Simulation summary

| crystal | space group | case | theory | remark | result | experiment |
|---|---|---|---|---|---|---|
| rhombohedral potassium metaniobate | - | - | r2SCAN | - | formation energy -2.78 eV/atom | KNbO3 (orthorhombic perovskite, Amm2): formation enthalpy = -1336 kJ/mol (powder, 298 K, oxide melt solution calorimetry with thermochemical cycle) |
| Ta2W6NbMo | Amm2 | - | PBEsol | - | volume 16.1 Å³/atom | - |
| La₂Si₂O₇ (lanthanum pyrosilicate) | C2/m | - | MACE-MPA-0 (machine-learned potential) | - | lowest optical phonon at the zone centre (negative if imaginary) 51.45 cm⁻¹ | - |
| InTlIr₄U₄ | P4/m | +2.25% isotropic strain within the (001) plane | PBEsol | - | strain normal to the (001) plane -2.807 % | - |
| SiGe₃N₄O₂ | P1 | - | HSE06 | - | calculated smallest direct gap 5.040 eV | - |
| spinel Cr₂CuSe₄ | - | under uniaxial strain of -0.75% in the [111] direction | PET-OMat-S (machine-learned potential) | - | volume 20.0 Å³/atom | unstrained Cr2CuSe4 (Fd-3m): volume = 19.72 Å³/atom (293 K, diffraction) |
| Al₂GaIn₃Sb₅P | Cm | - | HSE06 | - | calculated smallest direct gap 0.898 eV; median energy of the optical transitions 3.794 eV | - |
| C8H12 | C2/c | - | HISS | doubtful | hole mass (harmonic mean over directions) 4.476 m_e | - |